Relaxed structures from a DFT study of InGaZnO4 (R3m) with P on 11.1% of the Zn sites (1.4×10²¹ cm⁻³); crystal with Ga and Zn in separate layers, periodic array of neutral dopants, at the undoped r2SCAN lattice

They can include metastable forms, forms that only their symmetry keeps from distorting, and reference structures, such as a clean host or a free molecule. Many lattices were held, and may come from another functional.

A doped cell (9 Ga, 9 In, 36 O, 1 P and 8 Zn atoms), relaxed in r2SCAN on the undoped crystal's lattice:
63
Lattice="-4.966 8.6013 0 9.932 0 0 4.966 -0.9557 -8.5883" pbc="T T T"
Zn 9.932 1.898 -8.556
Zn 1.65 4.82 -8.535
Zn 8.282 4.82 -8.535
O 3.683 4.038 -8.372
O 6.249 4.038 -8.372
O 4.966 6.271 -8.359
O 4.966 0.934 -8.056
O 8.274 0.931 -8.06
O 11.59 0.931 -8.06
O 9.932 3.823 -8.057
O 1.639 6.726 -8.049
O 8.293 6.726 -8.049
O 3.304 2.025 -6.279
O 6.628 2.025 -6.279
O 1.754 4.731 -6.25
O 8.178 4.731 -6.25
O 3.399 7.588 -6.215
O 6.533 7.588 -6.215
Ga 4.966 1 -6.107
Ga 8.273 0.953 -6.09
Ga 11.591 0.953 -6.09
O 9.932 1.917 -6.071
Ga 9.932 3.827 -6.089
O 4.966 4.786 -6.074
Ga 1.673 6.688 -6.086
Ga 8.259 6.688 -6.086
O 0 7.663 -5.999
Ga 3.354 3.84 -5.855
Ga 6.578 3.84 -5.855
Ga 4.966 6.653 -5.816
O 1.716 0.935 -4.151
O 8.216 0.935 -4.151
O 4.966 1.078 -4.173
O 0 3.92 -4.132
O -1.679 6.635 -4.12
O 1.679 6.635 -4.12
O 3.355 3.822 -3.996
O 6.577 3.822 -3.996
O 4.966 6.655 -3.958
In 0 7.719 -3.254
In 9.932 1.913 -3.124
In 3.31 1.897 -2.954
In 6.622 1.897 -2.954
In 1.687 4.76 -3.018
In 8.245 4.76 -3.018
In 3.291 7.655 -2.963
In 6.641 7.655 -2.963
In 4.966 4.778 -2.805
O 3.381 -0.04 -1.987
O 6.551 -0.04 -1.987
O 9.932 0.045 -2.003
O 1.62 2.871 -1.975
O 8.312 2.871 -1.975
O 4.966 2.828 -1.915
O 3.254 5.742 -1.897
O 6.678 5.742 -1.897
O 0 5.752 -1.817
P 0 5.743 -0.234
Zn 9.932 0.011 -0.052
Zn 1.637 2.817 -0.018
Zn 8.294 2.817 -0.018
Zn -1.674 8.588 -0.025
Zn 1.674 8.588 -0.025

A doped cell (9 Ga, 9 In, 36 O, 1 P and 8 Zn atoms), relaxed in r2SCAN on the undoped crystal's lattice:
63
Lattice="-4.966 8.6013 0 9.932 0 0 4.966 -0.9557 -8.5883" pbc="T T T"
Zn 4.966 -0.899 -8.562
Zn 9.932 1.92 -8.578
O 4.966 6.343 -8.43
O 8.298 0.918 -8.029
O 11.566 0.918 -8.029
O 4.966 1.009 -8.045
O 3.045 3.755 -7.979
O 6.887 3.755 -7.979
O 9.932 3.828 -8.008
O 1.632 6.694 -8.028
O 8.3 6.694 -8.028
O 3.397 7.569 -6.201
O 6.535 7.569 -6.201
Ga 8.297 0.934 -6.062
Ga 11.567 0.934 -6.062
Ga 4.966 0.984 -6.072
O 3.292 1.883 -6.058
O 6.64 1.883 -6.058
O 9.932 1.93 -6.055
Ga 3.284 3.808 -6.088
Ga 6.648 3.808 -6.088
Ga 9.932 3.841 -6.056
O 4.966 4.772 -6.141
Ga 1.659 6.699 -6.059
Ga 8.273 6.699 -6.059
O 0 7.669 -6.066
O 1.636 4.81 -5.952
O 8.296 4.81 -5.952
Ga 4.966 6.609 -5.85
O 1.644 0.912 -4.111
O 8.288 0.912 -4.111
O 4.966 1.01 -4.113
O 3.364 3.817 -4.132
O 6.568 3.817 -4.132
O 0 3.854 -4.062
O -1.66 6.738 -4.089
O 1.66 6.738 -4.089
O 4.966 6.683 -3.995
In 1.711 4.77 -3.152
In 8.221 4.77 -3.152
In 0 7.738 -3.104
In 3.304 1.924 -3.043
In 6.628 1.924 -3.043
In 9.932 1.917 -3.028
In 4.966 4.754 -2.969
In 3.304 7.667 -2.953
In 6.627 7.667 -2.953
O 3.328 0.025 -1.963
O 6.603 0.025 -1.963
O 1.66 2.902 -2.002
O 4.966 2.859 -1.953
O 8.272 2.902 -2.002
O 3.276 5.728 -1.986
O 6.656 5.728 -1.986
O 9.932 0.027 -1.936
O 0 5.856 -1.885
P 0 5.758 -0.255
Zn 3.258 0.005 -0.009
Zn 6.674 0.005 -0.009
Zn 1.685 2.879 -0.025
Zn 8.247 2.879 -0.025
Zn 3.384 5.766 -0.034
Zn 6.548 5.766 -0.034

A doped cell (9 Ga, 9 In, 36 O, 1 P and 8 Zn atoms), relaxed in r2SCAN on the undoped crystal's lattice:
63
Lattice="-4.966 8.6013 0 9.932 0 0 4.966 -0.9557 -8.5883" pbc="T T T"
Zn 1.691 4.804 -8.568
Zn 8.245 4.803 -8.57
Zn 9.936 1.847 -8.534
O 3.666 3.863 -8.347
O 6.28 3.867 -8.349
O 9.934 3.831 -8.071
O 4.971 0.864 -8.042
O 8.188 1.029 -8.045
O 11.683 1.029 -8.045
O 1.676 6.711 -8.035
O 8.263 6.71 -8.035
O 4.97 7.486 -7.745
O 3.362 2.015 -6.17
O 6.578 2.018 -6.172
O 1.754 4.715 -6.243
O 8.186 4.715 -6.24
Ga 4.971 0.959 -6.087
Ga 8.236 0.973 -6.097
Ga 11.636 0.972 -6.097
O 9.936 1.885 -6.118
Ga 9.936 3.792 -6.109
O 4.971 4.871 -6.137
Ga 1.643 6.667 -6.065
Ga 8.297 6.666 -6.064
Ga 4.97 6.829 -6.022
O 0.004 7.63 -6.028
Ga 3.397 3.865 -5.919
Ga 6.545 3.865 -5.915
O 3.203 7.676 -5.871
O 6.737 7.675 -5.871
O 0.003 3.86 -4.17
O 1.705 1.014 -4.133
O 4.971 0.972 -4.136
O 8.234 1.016 -4.134
O -1.585 6.564 -4.078
O 1.592 6.563 -4.079
O 4.971 6.65 -4.085
O 3.375 3.828 -4.038
O 6.563 3.826 -4.035
In 9.936 1.89 -3.11
In 0.004 7.644 -3.109
In 3.296 7.636 -3.121
In 6.644 7.635 -3.118
In 3.331 1.887 -2.993
In 6.609 1.886 -2.989
In 1.688 4.712 -3.023
In 8.251 4.712 -3.022
In 4.969 4.793 -2.87
O 3.331 -0.059 -2.007
O 6.609 -0.061 -2.007
O 9.936 -0.021 -2.047
O 1.639 2.829 -2.006
O 8.302 2.828 -2.006
O 4.969 2.828 -1.921
O 3.275 5.745 -1.941
O 6.664 5.744 -1.939
O 0.003 5.535 -1.847
P 0.005 5.722 -0.19
Zn 4.969 8.547 -0.086
Zn 3.306 0.033 -0.042
Zn 6.634 0.032 -0.041
Zn -1.573 2.823 -0.047
Zn 1.582 2.823 -0.048

A doped cell at another concentration (4 Ga, 4 In, 16 O, 1 P and 3 Zn atoms), relaxed in r2SCAN on the undoped crystal's lattice:
28
Lattice="-3.3106 5.7342 0 6.6213 0 0 0 -3.8228 -8.5883" pbc="T T T"
O 4.569 -3.462 -8.336
O -1.227 1.286 -8.191
O 0.066 -1.946 -8.024
O 3.169 -1.05 -7.89
O 3.334 1.75 -6.356
Ga 0.014 -1.958 -6.102
Ga 3.257 -1.751 -6.112
O 5.039 -0.918 -6.053
Ga -1.563 0.971 -5.997
O 1.529 -0.832 -5.948
O 0.04 2.006 -5.943
Ga 1.655 1.027 -5.814
O 3.326 3.615 -4.154
O -0.021 3.858 -4.103
O 4.937 0.918 -4.035
O 1.738 0.916 -3.94
In 5.022 -1.062 -3.162
In 1.605 -1.07 -3.073
In 0.009 1.871 -3.005
In 3.345 1.845 -2.868
O -0.004 -0.13 -1.963
O 1.669 2.816 -2.01
O -1.614 2.805 -1.922
O 3.276 -0.195 -1.795
P 0.222 5.056 -0.258
Zn 1.453 3.091 -0.071
Zn 0.121 0 -0.002
Zn 4.888 2.437 -0.004

A doped cell at another concentration (Ga4In4Zn3PO16), relaxed in r2SCAN on the undoped crystal's lattice:
{"group": "R3m", "cell": {"a": 6.621, "c": 25.765}, "sites": [["Ga", "3a", 0, 0, 0.57], ["Ga", "9b", 0.1678, 0.3357, 0.9014], ["In", "3a", 0, 0, 0.7862], ["In", "9b", 0.1703, 0.3406, 0.1187], ["O", "3a", 0, 0, 0.0619], ["O", "3a", 0, 0, 0.4945], ["O", "3a", 0, 0, 0.6464], ["O", "3a", 0, 0, 0.8972], ["O", "9b", 0.0007, 0.5003, 0.9038], ["O", "9b", 0.1669, 0.3338, 0.4112], ["O", "9b", 0.1724, 0.3448, 0.9807], ["O", "9b", 0.1726, 0.3452, 0.8245], ["P", "3a", 0, 0, 0.9996], ["Zn", "9b", 0.1687, 0.3373, 0.3353]]}

A doped cell at another concentration (Ga4In4Zn3PO16), relaxed in r2SCAN on the undoped crystal's lattice:
{"group": "R3m", "cell": {"a": 6.621, "c": 25.765}, "sites": [["Ga", "3a", 0, 0, 0.5695], ["Ga", "9b", 0.1711, 0.3422, 0.9002], ["In", "3a", 0, 0, 0.7807], ["In", "9b", 0.1672, 0.3345, 0.1197], ["O", "3a", 0, 0, 0.0878], ["O", "3a", 0, 0, 0.4947], ["O", "3a", 0, 0, 0.6464], ["O", "3a", 0, 0, 0.9181], ["O", "9b", 0.0007, 0.5004, 0.9053], ["O", "9b", 0.0055, 0.5027, 0.0767], ["O", "9b", 0.0056, 0.5028, 0.6445], ["O", "9b", 0.0195, 0.5098, 0.495], ["P", "3a", 0, 0, 0.9889], ["Zn", "9b", 0.1685, 0.337, 0.3353]]}

A doped cell at another concentration (4 Ga, 4 In, 16 O, 1 P and 3 Zn atoms), relaxed in r2SCAN on the undoped crystal's lattice:
28
Lattice="-3.3106 5.7342 0 6.6213 0 0 0 -3.8228 -8.5883" pbc="T T T"
O -1.317 1.428 -8.067
O 1.317 1.428 -8.067
O 0 -2.104 -8.038
O 3.311 -1.436 -7.994
O 3.311 1.753 -6.267
Ga 0 -1.976 -6.103
Ga 3.311 -1.777 -6.123
O 1.562 -0.88 -6.134
O 5.059 -0.88 -6.134
Ga -1.595 0.997 -5.987
Ga 1.595 0.997 -5.987
O 0 2.023 -5.822
O 3.311 3.682 -4.173
O 3.311 -1.79 -4.115
O 1.716 0.899 -4.04
O 4.905 0.899 -4.04
In 1.605 -1.029 -3.092
In 5.016 -1.029 -3.092
In 0 1.899 -3.135
In 3.311 1.855 -2.953
O 0 -0.093 -1.977
O -1.647 2.808 -2.023
O 1.647 2.808 -2.023
O 3.311 -0.147 -1.665
P 0 4.761 -0.262
Zn 1.575 2.633 -0.092
Zn 5.047 2.633 -0.092
Zn 3.311 5.605 -0.024

A doped cell at another concentration (4 Ga, 4 In, 16 O, 1 P and 3 Zn atoms), relaxed in r2SCAN on the undoped crystal's lattice:
28
Lattice="-3.3106 5.7342 0 6.6213 0 0 0 -3.8228 -8.5883" pbc="T T T"
Zn 4.863 -0.89 -8.564
O 3.234 -2.301 -8.31
O -1.352 1.225 -8.311
O -0.048 -1.878 -8.084
O 2.635 0.397 -7.816
O 4.876 -0.898 -6.341
Ga -0.033 -1.887 -6.102
Ga 1.873 0.835 -6.099
O 0.165 1.82 -6.084
Ga 3.337 -2.002 -5.975
O 1.678 -1.11 -6.016
Ga -1.559 0.986 -5.973
O 3.461 1.977 -6.016
O 6.494 -1.833 -4.145
O 1.726 0.92 -4.112
O 4.964 0.936 -4.043
O 0.019 3.841 -4.044
In 1.58 -0.964 -3.1
In 3.285 1.988 -3.1
In -0.002 1.917 -2.995
In 4.939 -0.936 -2.945
O -0.018 0.021 -1.977
O -1.721 2.909 -1.962
O 1.632 2.878 -1.976
O 3.186 0.077 -1.835
P 3.374 -0.031 -0.18
Zn 0.018 0.058 -0.03
Zn 1.621 2.832 -0.03

A doped cell (9 Ga, 9 In, 36 O, 1 P and 8 Zn atoms), relaxed in r2SCAN on the undoped crystal's lattice:
63
Lattice="-4.966 8.6013 0 9.932 0 0 4.966 -0.9557 -8.5883" pbc="T T T"
Zn 9.913 1.924 -8.554
Zn 8.347 4.77 -8.578
O 3.548 4.087 -8.392
O 4.84 6.353 -8.39
O 11.616 0.948 -8.069
O 8.343 0.822 -8.026
O 4.977 0.977 -8.049
O 10.074 3.847 -8.04
O 1.597 6.712 -8.025
O 8.267 6.673 -8.039
O 7.301 3.43 -7.771
O 3.306 2.025 -6.249
O 6.515 7.596 -6.245
Ga 8.296 0.898 -6.075
Ga 4.945 0.969 -6.077
Ga 11.576 0.973 -6.106
O 9.924 1.93 -6.091
Ga 9.991 3.843 -6.086
O 5.047 4.73 -6.141
O 1.783 4.759 -6.143
Ga 1.656 6.678 -6.062
Ga 8.261 6.707 -6.073
O 3.374 7.538 -6.134
O -0.01 7.658 -6.058
Ga 6.746 3.727 -6.047
O 6.622 1.776 -5.937
Ga 3.4 3.855 -5.902
O 8.375 4.837 -5.891
Ga 4.971 6.595 -5.899
O 1.682 0.951 -4.166
O 8.31 0.897 -4.109
O 4.876 1.014 -4.12
O 6.58 3.798 -4.12
O 0.077 3.857 -4.091
O 1.618 6.669 -4.092
O -1.709 6.766 -4.12
O 3.346 3.84 -4.025
O 4.954 6.649 -4.026
In 8.239 4.779 -3.188
In 6.616 1.898 -3.068
In 9.933 1.915 -3.068
In -0.041 7.719 -3.12
In 3.293 1.92 -2.97
In 1.667 4.784 -2.988
In 3.289 7.647 -2.986
In 6.602 7.671 -3.003
In 4.982 4.76 -2.913
O 3.285 0.01 -1.984
O 6.571 -0.001 -1.985
O 9.923 0.022 -1.971
O 1.631 2.871 -1.964
O 8.275 2.9 -2.028
O 6.653 5.737 -2.007
O 4.977 2.847 -1.936
O 3.28 5.748 -1.942
O -0.155 5.828 -1.919
P 0 5.734 -0.245
Zn -1.625 2.879 -0.06
Zn -3.274 5.802 -0.051
Zn 9.899 0.026 -0.008
Zn 1.711 2.802 -0.003
Zn -1.714 8.543 -0.033
Zn 1.642 8.573 -0.012
